[GFN1-xTB (tight binding)] ordered Sn0.25Si0.75C [P-43m], +1.6% uniaxial strain along [111], other dimensions held: mean electron effective mass = 0.52 m_e
[WC] ordered Zr0.5Ti0.5Se2 [P-4m2]: volume = 22 Å³/atom; vs experiment: Zr0.5Ti0.5Se2 (P2/m): volume = 23.13 Å³/atom (diffraction)
[WC] ordered Ba0.5Sr0.5WO4 [I-4] (remark: doubtful: it includes the strain energy of another functional's geometry): formation energy = -2.7 eV/atom
[GGA-PBEsol] BiSbSeTe2, free-standing 2D crystal, -3% biaxial strain in its plane: mean electron effective mass = 0.10 m_e
[GGA-PBE] NaBiTeSe [P3m1], P3m1 order with 50% unlike pairs: volume = 38 Å³/atom
[GGA-PBE] Rh2O3(II)-type gallium(III) oxide (remark: doubtful): hole mass (harmonic mean over directions) = 2.339 m_e
[SCAN] La4Zr3O12 (lanthanum zirconium oxide) [R-3], +1% biaxial strain in the (0001) plane: computed smallest direct gap = 4.251 eV
[GGA-PBEsol] TiNbNi2Si4 [P2/m]: density of states within about 0.2 eV of the Fermi level = 0.548 states/eV per atom
[GGA-PBEsol] zinc blende ZnS [F-43m], +0.8% uniaxial strain along [001]: volume = 19 Å³/atom; vs experiment: unstrained ZnS (F-43m): volume = 19.78 Å³/atom (diffraction)
[GGA-PBE] titanium monocarbide [Fm-3m], on the lattice of HfC: density of states within about 0.2 eV of the Fermi level = 0.173 states/eV per atom, mean Fermi velocity = 5.351 10⁵ m/s, shear modulus (Hill average) = 95.48 GPa, Young's modulus (Hill average) = 219.4 GPa, elastic constant C11 = 177.3 GPa, elastic constant C12 = 67.46 GPa; vs experiment: unstrained TiC (cubic, Fm-3m): shear modulus = 182 GPa (polycrystal, 293 K); unstrained TiC (fcc, Fm-3m): Young's modulus = 451 GPa
[DFT-LDA] Ba2ZrTiO6 [Fm-3m], +0.5% biaxial strain in the (001) plane: volume = 13 Å³/atom
[GGA-PBEsol] GeSi5N8 [R-3m], -2% biaxial strain in the (0001) plane (remark: without LO-TO splitting): highest zone-center phonon frequency = 980 cm-1
[GGA-PBE] Tm2YNi [Pnma]: volume = 25 Å³/atom
[rev-vdW-DF2] MnNiP2S6 [C2], -3.6% biaxial strain in the (001) plane: net magnetic moment = 0.3 μB/atom
[GGA-PBEsol] lanthanum oxyselenide [P-3m1]: lattice constant a = 4.046 Å, lattice constant c = 7.093 Å, density = 6.421 g/cm³, mean distance to the nearest neighbour = 2.531 Å; vs experiment: a = 4.07, c = 7.124 Å (diffraction)
[r2SCAN meta-GGA] HfMo2N3 (hafnium molybdenum nitride) [P-3m1]: density of states within about 0.4 eV of the Fermi level = 0.349 states/eV per atom